Calculated properties

With r2SCAN meta-GGA, we obtain for Ta2AsP (space group Imm2) (Imm2 order with 33% unlike pairs) a formation energy of -0.81 eV per atom.
With RPA@r2SCAN, we obtain for tetragonal ZrGaZn2 (space group #139) a formation energy of -0.24 eV per atom.
With r2SCAN meta-GGA, we obtain for rhombohedral Sc3VFe4 (space group #166) (remark: doubtful) a formation energy of 0.05 eV per atom.
With PET-MAD-S 1.6 (machine-learned potential), we obtain for tetragonal Pd2Ga (space group #140) a formation energy of -0.53 eV per atom. In the lab, Pd2Ga (Pnma) shows a formation enthalpy of -193 kJ/mol (give or take 0.021, by high-temperature direct synthesis calorimetry).
Calculations on orthorhombic Sc5PAs4 (space group #71) with DFT (PBEsol) yield a formation energy of -1.43 eV per atom.
With r2SCAN+D4, we obtain for monoclinic C6H9GaF3NO (space group #14) (remark: doubtful: it includes the strain energy of another functional's geometry) a formation energy of -0.74 eV per atom.
With DFT (PBEsol), we obtain for trigonal TiTa3CN3 (space group #156) a formation energy of -1.14 eV per atom.
Calculations on orthorhombic AuCu5Sn2 (space group #25) with mBEEF (remark: doubtful: it includes the strain energy of another functional's geometry) yield a formation energy of -0.06 eV per atom.